[DFT (r2SCAN)] Ti3Co3GeSi2 (P-6): density of electronic states g(E) within roughly 0.2 eV on either side of the Fermi level = 0.681 states/eV per atom
[DFT-PBEsol] Cu2Co2Al7 (C2/m): average volume per atom = 13 A^3/atom
[DFT (r2SCAN)] Y4Ag4Se3STe4 (Pm), applied [001]–[010] shear of +3.6%: reciprocal of the direction-averaged inverse hole effective mass = 0.680 m0, E_strained − E_unstrained = 2.227 meV per atom, shearing stress (τ) = 0.718 GPa
[rev-vdW-DF2] Bi4S3 (R-3m): average volume per atom = 29 A^3/atom
[DFT-PBEsol] CrSi2-type WAl2, at 4 GPa: average volume per atom = 15 A^3/atom
[vdW-DF-C09] Li7TaO6 (R3): reciprocal of the direction-averaged inverse hole effective mass = 1.162 m0
[DFT-PBEsol] SmSnO (P4/nmm): formation energy = -2.0 eV per atom
[PET-OMat-S (machine-learned potential)] InGa3AsBi3 (Amm2): average volume per atom = 33 A^3/atom
[DFT (LDA)] CaTa7O9 (P4/mmm): theoretical bandgap = 0.0 eV
[PET-OMAD-S+D3(BJ) (machine-learned potential)] K2Fe2AlGaH12 (C2), under biaxial strain of +3% in the (001) plane: E_strained − E_unstrained = 3.388 meV per atom, average in-plane stress (tensile positive) = 1.996 GPa
[PET-OMat-S (machine-learned potential)] ordered Sr0.25Ca0.75Ag (P3m1): K0 = 22 GPa
[Stillinger-Weber (force field)] HgZn4S3Se2 (Imm2), under biaxial strain of -1.2% in the (100) plane: average volume per atom = 22 A^3/atom
[BLYP] La2RhPdB2N2 (P-4m2): formation energy = -1.1 eV per atom
[rev-vdW-DF2] ZrS3 (P21/m), applied [001]–[010] shear of +6.75%: theoretical bandgap = 1.0 eV; vs lab value: unstrained ZrS3 (P21/m): band gap = 2.0 eV (roughly, at an unstated temperature)
[TM] HfZr5O6 (P-62m): average volume per atom = 13 A^3/atom
[DFT (r2SCAN)] In2AlPAs2 (Pm): formation energy = -0.5 eV per atom